Calculated properties

Ba2N (P4/nmm, tetragonal), in the Ba2O lattice / optPBE-vdW (remark: without LO-TO splitting) / top zone-centre optical mode: 486 cm^-1
IrZn3 (I4/mmm, tetragonal) / hybrid DFT (HSE06) / DOS near EF (about ±0.2 eV): 0.253 states/eV per atom / mean Fermi velocity ⟨vF⟩: 7.968 10⁵ m/s
Mg3Pt2Cu (P4/mmm) / DFT-PBEsol / c-axis resistivity–mean free path product: 10.78 10⁻¹⁶ Ω m²
Cd2AsI (I-42d), at 1 GPa / CAM-B3LYP / cell volume per atom: 34 A^3/atom
Ca2BiSbO6 (R-3) / vdW-DF / me*: 0.60 mₑ
AgPtSc2 (P4/mmm, tetragonal) / OFR2 / cell volume per atom: 18 A^3/atom
PdSc2Si2 (P4/mbm, tetragonal) / hybrid DFT (HSE06) / lowest q = 0 optical phonon frequency ν_opt (minus sign if imaginary): 96.21 cm^-1
BAl2N3 (Cc, monoclinic), -1% equibiaxial strain in (100) / r2SCAN+D4 / calculated minimum direct band gap: 3.919 eV
Al6PtBa (P4/mmm, tetragonal) / PET-OMAD-S (machine-learned potential) / lowest q = 0 optical phonon frequency ν_opt (minus sign if imaginary): 77.59 cm^-1
Cd4MgSSe4 (Imm2, orthorhombic) / DFT-PBEsol / lowest q = 0 optical phonon frequency ν_opt (minus sign if imaginary): 34.91 cm^-1
Ge3C (P3m1), -2.4% biaxial strain in the (10-10) plane / DFT (r2SCAN) / lattice constant c: 5.939 angstrom / density: 5.766 g/cc / avg. NN distance rNN: 2.096 angstrom / shortest center-to-vertex distance in the Ge coordination polyhedron: 1.978 angstrom / d_max from Ge to its first coordination shell: 2.389 angstrom / εzz (z normal to the (10-10) plane): 1.539 %
InLiS2 (R3m, rhombohedral) / DFT (r2SCAN) (remark: without LO-TO splitting) / top zone-centre optical mode: 407 cm^-1 [observed: InLiS2 (Pna21): highest zone-centre phonon 400 cm⁻¹ (at room temperature, by infrared reflectivity, on a single crystal)]
Zn4OTe3 (P-43m, cubic) / vdW-DF3-opt2 (remark: doubtful) / DOS near EF (about ±0.2 eV): 0.288 states/eV per atom
dreyerite (VBiO4), +4.5% [001] uniaxial strain / DFT-PBEsol / total energy per atom referenced to zero strain: 16.67 meV atom⁻¹ / uniaxial stress σ (positive in tension): 7.963 GPa
Pb3HgSeTe3 (Amm2) / hybrid DFT (HSE06) / lowest q = 0 optical phonon frequency ν_opt (minus sign if imaginary): 26.96 cm^-1
CdBaO2 (P3_121, trigonal) / SCAN+rVV10 / formation energy: -2.1 eV/atom